Calculated properties

According to HSE06, ordered Hg<sub>0.5</sub>Zn<sub>0.5</sub>SnSb<sub>2</sub> (I-4) (at 4.5 gigapascals) has a computed E<sub>g</sub> (direct) of 0.371 eV.
At the DD-r²SCANH level, Zn<sub>3</sub>CaBa<sub>2</sub>O<sub>3</sub>S<sub>3</sub> (R3) ((0001) in-plane biaxial strain of -3%) shows a computed E<sub>g</sub> (direct) of 4.737 eV.
According to DD-RSH-CAM, gold tribromide (AuBr<sub>3</sub>) (P-1) (at 1.5 gigapascals) has a computed E<sub>g</sub> (direct) of 1.936 eV.
At the HSE06 level, Be<sub>2</sub>MgP<sub>2</sub> (P-3m1) shows a computed E<sub>g</sub> (direct) of 3.540 eV.
At the evGW0@r²SCAN level, rubidium tribromide (RbBr<sub>3</sub>) (P-1) shows a computed E<sub>g</sub> (direct) of 4.318 eV.
At the GW (G0W0@r²SCAN) level, V<sub>2</sub>BiTaO<sub>10</sub> (Amm2) (at the lattice parameters of TaNbV<sub>2</sub>O<sub>10</sub>) shows a computed E<sub>g</sub> (direct) of 2.529 eV.
According to r²SCANh, BaSiTe<sub>3</sub> (P-1) has a computed E<sub>g</sub> (direct) of 2.024 eV.
At the PBEsol level, MgCdO2 (R3m) (+1.2% biaxial strain in the (0001) plane) shows a computed E<sub>g</sub> (direct) of 0.700 eV.
At the HSE06 level, MgBe<sub>3</sub>SeTe<sub>3</sub> (R3m) (ε_[0001] = -2.4%, uniaxial) shows a computed E<sub>g</sub> (direct) of 2.551 eV, an E<sub>strain</sub> of 5.011 meV per atom and a σ (uniaxial, tension positive) of -2.848 GPa.
At the HSE06 level, CdZn2SeTe2 (P3m1) shows a computed E<sub>g</sub> (direct) of 1.072 eV and a reciprocal of the direction-averaged inverse hole effective mass of 0.276 mₑ.
At the HSE06 level, Ga2AlP3 (P3m1) (+1% biaxial strain in the (0001) plane) shows a computed E<sub>g</sub> (direct) of 2.648 eV.
At the HSE06 level, Cd5Mg3Se4Te4 (R3m) shows a computed E<sub>g</sub> (direct) of 1.337 eV.
At the DD-RSH-CAM level, ordered In<sub>0.25</sub>Ga<sub>0.25</sub>Al<sub>0.5</sub>N (Amm2) shows a computed E<sub>g</sub> (direct) of 3.289 eV.
At the DD-RSH-CAM level, ferroelectric orthorhombic hafnium dioxide shows a computed E<sub>g</sub> (direct) of 7.296 eV. Experiment gives HfO2 (phase not stated) a smallest direct gap of 5.9 eV.
At the PBEsol+D3 level, AsOF (P-1) shows a computed E<sub>g</sub> (direct) of 3.339 eV.
At the GW (G0W0@r²SCAN) level, GaHgBr<sub>4</sub> (P-1) (at 1.5 gigapascals) shows a computed E<sub>g</sub> (direct) of 4.280 eV.
At the HSE06 level, open-framework elemental silicon (Si24) (Cmcm) (+1.6% strain along the [010] axis, no transverse cell relaxation) shows a computed E<sub>g</sub> (direct) of 1.166 eV, an E<sub>strain</sub> of 3.551 meV per atom and a σ (uniaxial, tension positive) of 3.246 GPa. Measurements on unstrained Si (Cmcm) find a smallest direct gap of 1.51 eV (single crystal, optical absorption).
At the DD-r²SCANH level, Hf<sub>2</sub>PbCaO<sub>6</sub> (Imm2) (at the lattice parameters of SrPbHf<sub>2</sub>O<sub>6</sub>) shows a computed E<sub>g</sub> (direct) of 5.290 eV.
At the HSE06 level, Ge<sub>3</sub>As<sub>4</sub> (P-43m) shows a computed E<sub>g</sub> (direct) of 0.762 eV.
At the HLE17 level, GePtS<sub>2</sub>Se<sub>2</sub> (Imm2) (at the lattice parameters of SnPtS<sub>2</sub>Se<sub>2</sub>) shows a computed E<sub>g</sub> (direct) of 0.757 eV.
At the HSE06 level, HfSn<sub>2</sub>GeN<sub>4</sub> (Cm) (ε_[010] = +2%, uniaxial) shows a computed E<sub>g</sub> (direct) of 2.310 eV.
At the rVV10 level, CuAu-ordered InGaP2 (P-4m2) (+0.5% uniaxial strain along [001]) shows a computed E<sub>g</sub> (direct) of 0.499 eV. As measured, unstrained Ga0.5In0.5P (alloy, F-43m) has a band gap of 1.9 eV (298 K, direct, random alloy (disordered Ga/In)).
At the DD-RSH-CAM level, GaNaCs<sub>2</sub>H<sub>6</sub> (Fm-3m) shows a computed E<sub>g</sub> (direct) of 3.660 eV.
At the LDA level, ZrGe5N8 (R-3m) shows a computed E<sub>g</sub> (direct) of 0.969 eV.
At the M11 level, CdCaBaP<sub>2</sub> (Cmc2<sub>1</sub>) shows a computed E<sub>g</sub> (direct) of 6.028 eV.
According to PBEsol, ordered Cd<sub>0.75</sub>Zn<sub>0.25</sub>Se (R3m) (at 1 gigapascals) has a computed E<sub>g</sub> (direct) of 0.555 eV.
According to r²SCAN0, hexagonal zinc telluride (P6<sub>3</sub>mc) (ε_[11-20] = +1.5%, uniaxial) has a computed E<sub>g</sub> (direct) of 3.164 eV. Experiment gives ZnTe (P63mc) a band gap of 2.3 eV (nanostructure, micro-photoluminescence of single nanowires at room temperature).
At the r2SCAN level, Ba<sub>2</sub>BN<sub>2</sub>H (R-3m) shows a computed E<sub>g</sub> (direct) of 3.203 eV.
According to LMBJ, silicon monophosphide (SiP) (C2/m) has a computed E<sub>g</sub> (direct) of 1.511 eV. Measurements on SiP (Cmc21) find a band gap of 1.71 eV.
At the WC level, silver(I) chloride (AgCl) (P6<sub>3</sub>/mmc) shows a computed E<sub>g</sub> (direct) of 1.466 eV. As measured, AgCl (Fm-3m) has a smallest direct gap of 5.15 eV.
According to r²SCAN+D3(BJ), PtSnZrSe<sub>6</sub> (Cm) has a computed E<sub>g</sub> (direct) of 1.195 eV.
At the HSE12+SOC level, BaSiO3 (R-3m) (-1.2% biaxial strain in the (11-20) plane) shows a computed E<sub>g</sub> (direct) of 6.318 eV.